| formula | space group | system | functional | remark | result | experimental value |
|---|---|---|---|---|---|---|
| ZnLiAs | #194 | - | r²SCAN | - | ΔH<sub>f</sub> -0.52 eV per atom | - |
| Al<sub>3</sub>Ga<sub>2</sub>N<sub>3</sub>P<sub>2</sub> | #160 | - | GGA-PBEsol | - | theoretical electronic band gap 0.00 eV | - |
| Ag4SnBi | F-43m | - | HSE | without LO-TO splitting | top zone-centre optical mode 204 1/cm | - |
| PdLaGe<sub>2</sub>Si | #107 | - | r²SCAN | - | lowest zone-center optical phonon frequency (negative if imaginary) 95.32 1/cm | - |
| CuRh<sub>2</sub>Nb | #123 | same cell size and shape as ZrRh<sub>2</sub>Cu | r²SCAN | - | average distance from each atom to its closest neighbor 2.716 Å; average distance from the Nb site to its 12 nearest neighbors 2.758 Å | - |
| VInO<sub>4</sub>-III | - | +1.5% biaxial strain parallel to (100) | DD-r2SCANH | - | theoretical electronic band gap 5.89 eV | - |
| Ga<sub>2</sub>Se<sub>5</sub> | #87 | - | r2SCAN+D3(BJ)-ATM | - | atomic volume 24.5 Å^3/atom | - |
| Mg4CdZnSe6 | P2/m | - | GGA-PBEsol | - | average distance from the Se site to its 6 nearest neighbors 2.729 Å | - |
| KGaGeSe2S2 | C2 | - | r²SCAN | - | mean S–neighbor distance (2 nearest neighbors) 2.267 Å; mean Se–neighbor distance (2 nearest neighbors) 2.398 Å | - |
| ordered In<sub>0.25</sub>Ga<sub>0.25</sub>Al<sub>0.5</sub>N | #38 | (001)-plane biaxial strain: -1.5%, cell clamped out of plane | r2SCANh | - | theoretical minimum direct energy gap 2.964 eV | - |
| As<sub>4</sub>Se<sub>3</sub>SCl<sub>4</sub> | #8 | - | rVV10 | - | harmonic mean of the directional hole effective masses 1.669 m_0; G<sub>H</sub> 13.42 GPa; E<sub>VRH</sub> 34.54 GPa; maximum zone-centre vibrational frequency of the computational cell 288.1 1/cm; excess enthalpy over a mechanical mixture of P21/m AsSCl and P21/m AsSeCl 1.203 meV atom⁻¹; Poisson's ratio ν<sub>H</sub> in the Hill approximation 0.287 | - |
| MoSi2-type AlAu2 | I4/mmm | - | PET-OMat-S (machine-learned potential) | - | lowest zone-center optical phonon frequency (negative if imaginary) 76.60 1/cm | - |
| LaK<sub>2</sub>RbBr<sub>6</sub> | #146 | +0.5% biaxial strain parallel to (0001) | r²SCAN | without LO-TO splitting | top zone-centre optical mode 158 1/cm | - |
| AgAuPtY | #119 | -0.5% uniaxial strain parallel to [001] | r²SCAN | - | strain averaged over the two transverse directions 0.288 % | - |
| ZrKAsO<sub>5</sub> | #15 | - | r²SCAN | - | atomic volume 14.6 Å^3/atom | - |
| NaSrBa<sub>2</sub> | #99 | - | vdW-DF3-opt1 | - | near-Fermi-level density of states (DOS, window half-width ≈ 0.2 eV) 1.395 states/eV per atom; ⟨v<sub>F</sub>⟩ 2.141 10⁵ m/s | - |
| C49 HfGe<sub>2</sub> | - | -1.5% biaxial strain parallel to (001) | r²SCAN | - | first-shell Hf bond distance (max.) 3.074 Å; (001) out-of-plane strain 1.018 % | - |
| CuF3 | R-3c | -2.4% biaxial strain in the (10-10) plane | GGA-PBEsol | - | theoretical electronic band gap 0.00 eV | - |
| delafossite LaCuO2 | R-3m | -1.2% biaxial strain in the (0001) plane | HSE | - | (0001) out-of-plane strain 0.874 % | - |
| Y<sub>2</sub>OS<sub>2</sub> | #36 | - | rVV10 | - | K<sub>0</sub> 92 GPa | - |
| ZnBaOS | #156 | - | optPBE-vdW | - | atomic volume 22.0 Å^3/atom | ZnBaOS (Cmcm): volume 19.47 Å³/atom (240 K, diffraction) |
| ordered In<sub>0.5</sub>Ga<sub>0.5</sub>S | #160 | - | DFT-LDA | - | atomic volume 22.7 Å^3/atom | - |
| PdK<sub>2</sub>F<sub>6</sub> | #164 | - | r²SCAN | - | lattice parameter a 5.709 Å; lattice constant c 4.616 Å; crystallographic density D<sub>x</sub> 3.805 g/cm³; average distance from each atom to its closest neighbor 2.119 Å | a = 5.717, c = 4.667 Å (diffraction) |
| Al<sub>7</sub>CuBa<sub>2</sub> | #115 | - | HSE | - | ΔH<sub>f</sub> -0.25 eV per atom | - |